Within RPBE, ceria (cerium(IV) oxide) (space group Fm3̄m) is found to have a static relative permittivity of 35.1. In experiments on it, the static permittivity is 21.2 (293 K, at 0.5 to 1.5 MHz).

Within DFT (PBEsol), cubic spinel cadmium chromite is found to have a static relative permittivity of 11.9.

Within r²SCAN+D4, BiMg₂VO₆ (space group Pnma) is found to have a static relative permittivity of 12.1.

orthorhombic bismuth tantalate was studied in HSE06+D3, where its static relative permittivity equals 54.6. When BiTaO4 (phase not stated) is measured, the static permittivity is 43.5 (ceramic, microwave frequency).

Within DFT (PBE), monoclinic zinc tungstate is found to have a static relative permittivity of 20.8. Experiment gives it a static permittivity of 16.6.

copper metaborate CuB₂O₄ was studied in DFT-LDA, where its static relative permittivity equals 8.5. Experimentally, it has a static permittivity of 5.3 (tetragonal, ceramic, 293 K, terahertz time domain spectroscopy).

tetragonal scheelite bismuth orthovanadate was studied in PBE+U, where its static relative permittivity equals 83.5. Measurements on BiVO4 (monoclinic scheelite) find a static permittivity of 68 (ceramic, at microwave frequency).

BaY2CuO5 (space group Pnma) was studied in DFT-LDA, where its static relative permittivity equals 21.0. When it is measured, the static permittivity is 9.4 (ceramic, microwave frequency).

Sr₂YbNbO₆ (space group P2₁/c) was studied in PBE0, where its static relative permittivity equals 31.5. Measurements on Sr2YbNbO6 (P21/c) find a static permittivity of 31 (ceramic, microwave frequency).

Within HSEsol, t-selenium is found to have a static relative permittivity of 9.5. As measured, it has a static permittivity of 8.5 (hexagonal (grey, metallic), at 3.3 cm wavelength).

zinc blende gallium(III) arsenide was studied in HSE06+D3, where its static relative permittivity equals 12.2. Experimentally, it has a static permittivity of 13.1 (zincblende, 298 K).

cubic boron arsenide (space group F4̄3m) was studied in r2SCAN meta-GGA, where its static relative permittivity equals 9.4.